DFT results

formula; symmetry; expt.; functional; remark; result
pyrite-type PtSb₂; -; formation enthalpy -159.6 kJ/mol (powder, high-temperature direct synthesis calorimetry); DFT-PBEsol; -; formation enthalpy -0.50 eV per atom
CsErZnTe3; Cmcm; volume 35.01 Å³/atom (153 K, diffraction); DFT-PBEsol; -; volume per atom 34.5 Å³/atom
cubic SnBaO₃; No. 221; bulk modulus 176 GPa (cubic perovskite, powder, 300 K, high-pressure synchrotron x-ray diffraction); DFT-PBE; -; bulk modulus B 134 GPa
orthorhombic CrAg₂O₄; No. 62; -; revPBE; it relaxed far from the starting structure; calculated smallest direct gap 1.97 eV
orthorhombic SrO₂H₂; No. 62; formation enthalpy -959.4 kJ/mol (298 K); DFT (LDA); -; formation enthalpy -2.12 eV per atom
orthorhombic GaGd₄SbS₉; No. 41; a = 13.573, b = 13.896, c = 14.098 Å (293 K, diffraction, on the paper's own axes); DFT-PBEsol; -; "a-axis length 13.439 Å; unit-cell edge length b 13.708 Å; c 14.017 Å"
cubic TiSrO₃; No. 221; smallest direct gap 3.75 eV (cubic perovskite, Γ-Γ); DFT-HSE06; -; calculated smallest direct gap 3.72 eV
rhombohedral CrF₃; No. 167; ordered moment 3 μB (rhombohedral VF3 type, for Cr, neutron diffraction); LAK; -; Cr spin moment 2.41 μB